monoclinic ordered ZnGe0.5Si0.5N2 (space group #7), ε_[001] = -0.5%, uniaxial by PBE → V/N 11.1 Å³ per atom
trigonal GaAlNP (space group #156) by PBEsol → V/N 15.2 Å³ per atom
trigonal neodymium oxyselenide (space group #164) by PBEsol (remark: not the ground state) → V/N 18.4 Å³ per atom; vs lab value: volume = 19.12 Å³/atom (diffraction)
rhombohedral ScInO3 (space group #155), +2% biaxial strain parallel to (0001) by SevenNet-0 (machine-learned potential) → V/N 12.9 Å³ per atom
trigonal Sn2PbSeTe2 (space group #156) by r2SCAN → V/N 31.4 Å³ per atom
monoclinic TaSnPt2Se8 (space group #10) by r²SCAN+D3(BJ) → V/N 23.1 Å³ per atom
monoclinic Zr2TiN3 (space group #10) by PBEsol → V/N 11.0 Å³ per atom
monoclinic vanadium(II) chloride (space group #12) by PET-OMat-S+D3(BJ) (machine-learned potential) (remark: doubtful: it relaxed to a cell whose proportions differ from the given one's by over 8%) → V/N 20.8 Å³ per atom
orthorhombic Pb3ZrTi2O9 (space group #25) by PET-MAD-S 1.6 (machine-learned potential) → V/N 13.5 Å³ per atom
Cu2Co3Ni3 (space group P4mm) by MACE-MPA-0 (machine-learned potential) → V/N 11.2 Å³ per atom
tetragonal Ca2TiNbO6 (space group #123) by PET-OMat-S (machine-learned potential) → V/N 12.6 Å³ per atom
Pt2Si (space group P-62m), +1.2% biaxial strain in the (0001) plane by PBEsol → V/N 14.4 Å³ per atom; vs lab value: unstrained Pt2Si (I4/mmm): volume = 15.49 Å³/atom (diffraction)
tetragonal LaYLu2O6 (space group #123), P = 1.5 GPa by PET-OMat-S (machine-learned potential) → V/N 14.7 Å³ per atom
tetragonal magnesium oxide (space group #136) by PBEsol → V/N 12.4 Å³ per atom; vs lab value: MgO (Fm-3m): volume = 9.33 Å³/atom (diffraction)
cubic barium zirconate (space group #221) by r2SCAN → V/N 14.9 Å³ per atom; vs lab value: volume = 14.73 Å³/atom (diffraction)
lonsdaleite silicon by r²SCAN+rVV10 → V/N 20.0 Å³ per atom; vs lab value: Si (Fd-3m): volume = 20.02 Å³/atom (diffraction)
hexagonal ordered GaSe0.5S0.5 (space group #186), ε_[1-100] = -2%, uniaxial by PBE+D3 → V/N 23.6 Å³ per atom
trigonal PbSi3C4 (space group #156), ε_[11-20] = +1.5%, uniaxial by PBEsol → V/N 12.2 Å³ per atom
LaGa6 (space group Pm-3m) by PET-MAD-S 1.6 (machine-learned potential) → V/N 28.2 Å³ per atom
cubic tin monoxide (space group #216) by SCAN → V/N 19.9 Å³ per atom; vs lab value: SnO (P4/nmm): volume = 17.46 Å³/atom (diffraction)
trigonal ordered Mg0.5Zn0.5Te (space group #156) by PBEsol → V/N 30.6 Å³ per atom
rhombohedral RuFe3C4 (space group #146) by PBEsol → V/N 8.8 Å³ per atom
2H-gallium arsenide, ε_[1-100] = -2.4%, uniaxial by r2SCAN → V/N 22.6 Å³ per atom; vs lab value: unstrained GaAs (F-43m): volume = 22.59 Å³/atom (diffraction)
tetragonal KSrBr3 (space group #127) by PET-OMAD-S (machine-learned potential) → V/N 37.5 Å³ per atom
orthorhombic TaTi3Si4 (space group #47), +1% biaxial strain parallel to (100) by PBE → V/N 15.1 Å³ per atom
rhombohedral CsGeCl3 (space group R3m) by LDA → V/N 27.4 Å³ per atom
TiMoGeSi3 (space group C2), -0.75% biaxial strain in the (001) plane by PBEsol → V/N 13.8 Å³ per atom
rhombohedral MgAl2S2Se2 (space group #166), -1.6% biaxial strain parallel to (0001) by MACE-MPA-0+D3(BJ) (machine-learned potential) → V/N 21.7 Å³ per atom
rhombohedral ordered CdS0.5Se0.5 (space group #166), P = 2 GPa by PBE → V/N 21.5 Å³ per atom
monoclinic ordered Nb0.25Ta0.75O2 (space group #8) by r2SCAN → V/N 13.0 Å³ per atom
orthorhombic ordered Ga0.5Al0.5BN2 (space group #38), ε_[100] = +1%, uniaxial by PBEsol → V/N 8.3 Å³ per atom
CaGe2 (space group P-3m1) by PET-OMat-S (machine-learned potential) → V/N 23.7 Å³ per atom